Calculated properties

Crystal, Symmetry, Case, Functional, Remark, Result, expt.
YZrCu2Ga2, P-6m2, -, r2SCAN, -, unit-cell parameter a 4.225 Å; cell length c 6.953 Å; ρ 6.900 g/cm3; average distance from each atom to its closest neighbor 2.612 Å, -
IrSn2, Fm-3m, -, revTPSS, -, calculated VBM–CBM gap 0.0 eV, "band gap 0 eV (a metal, no gap)"
Na2PdO2, R-3m, -, HSE06, -, formation energy -0.6 eV per atom, -
In2Se, Cmcm, -, HSE06, -, lowest optical-branch frequency at the BZ center (negative for an imaginary mode) 10.50 cm-1, -
Ba2CoZnN, P4/mmm, -, SevenNet-l3i5 (machine-learned potential), -, G_VRH 24.53 GPa; Hill-averaged Young's modulus 61.79 GPa; C11 71.13 GPa; C12 11.99 GPa; C13 14.73 GPa; C33 202.4 GPa, -
GaSb, P42/mnm, -, PBEsol, without LO-TO splitting, ω_max(Γ) 231 cm-1, "GaSb (zinc blende, F-43m): highest zone-centre phonon 225.6 cm⁻¹ (Raman scattering)"
CsScCdBr6, P312, -, mBEEF, -, volume per atom 40 Å3/atom, -
B4AlSb3As2, Imm2, +0.75% uniaxial strain along [001], r2SCAN, -, unit-cell parameter a 3.658 Å; b-axis length 18.95 Å; cell length c 5.240 Å; ρ 5.352 g/cm3; average distance from each atom to its closest neighbor 2.206 Å; smallest first-neighbour distance of arsenic 2.097 Å, -
ordered AlSb0.4As0.6, Cm, -, PET-OMAD-S (machine-learned potential), -, "G_VRH 33.09 GPa; Hill-averaged Young's modulus 83.69 GPa; Poisson's ratio (Hill) 0.265; theoretical Vickers hardness (H_v, empirical model) 4.996 GPa; v_L (polycrystal) 5.100 km s⁻¹; transverse acoustic velocity v_T in polycrystalline form 2.885 km s⁻¹", -
NaGeSb, P3m1, -, MACE-MPA-0 (machine-learned potential), without LO-TO splitting, ω_max(Γ) 183 cm-1, -
V2AlC MAX phase, P63/mmc, "-1.5% biaxial strain in the (10-10) plane, other dimensions held", r2SCAN, -, resistivity ρ at 300 K 16 micro-ohm cm, unstrained V2AlC (P63/mmc): resistivity 25 μΩ cm (300 K)
full-Heusler VRu2Si, -, at 5 GPa, WC, not the ground state, net magnetization 0.2 μB per atom, -